Calculated properties

AlTe (Fm-3m) (+0.75% uniaxial strain along [001]) was studied in vdW-DF-C09, where its volume equals 25 Å³/atom. niobium diarsenide (NbAs2) (C2/m) was studied in optPBE-vdW, where its volume equals 19 Å³/atom. Measurements on it find a volume of 18.01 Å³/atom (295 K, diffraction). AlRaO6I (P312) was studied in r2SCAN, where its volume equals 15 Å³/atom. WVGe4 (C2/m) was studied in HSE12, where its volume equals 14 Å³/atom. Within PET-OMAD-S (machine-learned potential), ScAsSe3 (P21/m) is found to have a volume of 24 Å³/atom. Within EAM (force field), Ti2Ag (I4/mmm) (-0.5% uniaxial strain along [001]) is found to have a volume of 18 Å³/atom. sodium metaaluminate (NaAlO2) (I-42d) was studied in LDA, where its volume equals 12 Å³/atom. Nb3Ta3As3Sb2P (C2) (-1.5% biaxial strain parallel to (001)) was studied in BEEF-vdW, where its volume equals 18 Å³/atom. CaMgPd2Zn (I-4m2) was studied in r²SCAN+SOC, where its volume equals 19 Å³/atom. Within SCAN+rVV10, SrNi2Si (R-3m) is found to have a volume of 18 Å³/atom. Within HSE06, Nb4Se3S (P-6m2) (at 15 GPa) is found to have a volume of 16 Å³/atom. Within LDA, Ga2CuTi (P4/mmm) is found to have a volume of 14 Å³/atom. Within MACE-MPA-0 (machine-learned potential), ZnCdMgO3 (P3m1) (uniaxial strain ∥ [1-100]: -0.75%) is found to have a volume of 14 Å³/atom. Within PBEsol, Al2PtCo2La (Cccm) is found to have a volume of 16 Å³/atom. Within HSE06, Ga3CuIn2O6 (C2/m) (+1.5% biaxial strain parallel to (001)) is found to have a volume of 13 Å³/atom. WV2B6 (R-3m) was studied in rMS-RPBEl, where its volume equals 8 Å³/atom. Within r2SCAN, loellingite iron diarsenide is found to have a volume of 15 Å³/atom. Experimentally, it has a volume of 15.19 Å³/atom (diffraction). Within PBEsol, CuPtLaCa (Amm2) is found to have a volume of 23 Å³/atom. YLi5F8 (I-4m2) was studied in r²SCAN+SOC, where its volume equals 10 Å³/atom. Within HSE06, Al3Ni6TiTa2 (Immm) is found to have a volume of 13 Å³/atom. Within r²SCAN+rVV10, Pt2Si2SO5 (Cm) is found to have a volume of 14 Å³/atom. Within SCAN+rVV10, IrV8 (I4/mmm) is found to have a volume of 13 Å³/atom. HgLi2SiSSe3 (Cm) was studied in HSE06, where its volume equals 23 Å³/atom. Within r2SCAN, ordered Mg0.5Zn0.5Se0.5S0.5 (P1) is found to have a volume of 22 Å³/atom. Within r²SCAN+SOC, CuAgAu (I4mm) is found to have a volume of 15 Å³/atom. Within MS2, GaAuTi (F-43m) (-3.6% biaxial strain parallel to (001)) is found to have a volume of 18 Å³/atom. Within PBEsol, ordered In0.25Ga0.75As0.25Sb0.75 (R3m) (-4.5% biaxial strain parallel to (0001)) is found to have a volume of 27 Å³/atom. Within r2SCAN, CdAg2GeS3Se (Cm) is found to have a volume of 24 Å³/atom. barium antimonate (BaSb2O6) (P4/mmm) (-2% biaxial strain parallel to (001)) was studied in r2SCAN, where its volume equals 14 Å³/atom. When unstrained BaSb2O6 (P-31m) is measured, the volume is 15.59 Å³/atom (294 K, diffraction). Within HSE06, V4CuZn (P4/mmm) is found to have a volume of 13 Å³/atom. ordered Ga0.5Al0.5N (R-3m) (uniaxial strain ∥ [0001]: +0.75%) was studied in MACE-MPA-0 (machine-learned potential), where its volume equals 9 Å³/atom. Within PBEsol, HfTi2N2 (Immm) is found to have a volume of 12 Å³/atom.